TM predicts that hexagonal BaBr2 [P-62m] (-3% uniaxial strain along [1-100]) has a strain-induced change in total energy of 3.542 meV per atom and a tension-positive uniaxial stress of -1.123 GPa.
PBEsol predicts that Nb2VMoC4 [R3m, #160] has an incompressibility of 327 GPa.
HSE06 gives K2Ba2GaBO6 [Cm] a B–neighbour distance averaged over the 3 closest atoms of 1.390 Å and a Ga–neighbour distance averaged over the 3 closest atoms of 1.752 Å.
r2SCAN gives LaAsO4 [I4_1/amd, #141] (on the lattice of InAsO4) a ⟨d_NN⟩ of 1.725 Å and a mean bond length between the La site and its 8 nearest neighbours of 2.329 Å.
HSE06 gives D022 NbPd3 [I4/mmm, #139] an average volume per atom of 15.1 Å3/atom. Experiment gives it a volume of 14.90 Å³/atom (diffraction).
PBEsol predicts that Zr4Al5B3 [P-6m2, #187] has an incompressibility of 140 GPa.
SCAN gives BaAuZn2 [R-3m] a density of electronic states g(E) within roughly 0.2 eV on either side of the Fermi level of 0.584 states/eV per atom and a Fermi velocity averaged over the Fermi surface of 5.551 10⁵ m/s.
PBEsol predicts that Ga7As6P [I-4m2, #119] has a transverse sound velocity v_t of the polycrystalline aggregate of 2.938 km/s and a Debye characteristic temperature from elastic data of 344.8 K.